Computed values

Q: What does r2SCAN meta-GGA give for cubic cadmium difluoride (ε_biax = +1.6% in the (001) plane)?
A: The D_calc is 6.210 g/cm^3, the mean nearest-neighbor separation is 2.355 Å, the minimum distance from F to its nearest neighbors is 2.355 Å, the longest F–X distance (X = first-shell neighbor) is 2.355 Å and the strain along the (001) plane normal is -1.225 %.
Experiment gives unstrained CdF2 (Fm-3m) a density of 6.33 g/cm³ (298 K).

Q: What does vdW-DF-cx give for zinc-blende GaAs (F-43m) (+2.4% uniaxial strain along [110]) (remark: without LO-TO splitting)?
A: The highest-frequency Γ mode without LO–TO splitting is 261 cm⁻¹.
When unstrained GaAs (F-43m) is measured, the highest zone-centre phonon is 269 cm⁻¹ (far-infrared ellipsometry).

Q: What does DFT (PBEsol) give for wurtzite MgSe (P63mc) (+2% biaxial strain in the (0001) plane)?
A: The unit cell dimension a is 4.304 Å, the c lattice constant is 6.631 Å, the D_calc is 3.224 g/cm^3, the mean nearest-neighbor separation is 2.583 Å, the minimum distance from Se to its nearest neighbors is 2.583 Å and the longest Se–X distance (X = first-shell neighbor) is 2.591 Å.
Measurements on unstrained MgSe (hexagonal, P63mc) find a = 4.145, c = 6.723 Å. Measurements on unstrained MgSe (phase not stated) find a density of 4.21 g/cm³.

Q: What does PBE0@PBE give for 2H-carborundum?
A: The calculated direct band gap is 5.736 eV.
In experiments on SiC (3C, F-43m), the smallest direct gap is 6.0 eV (298 K).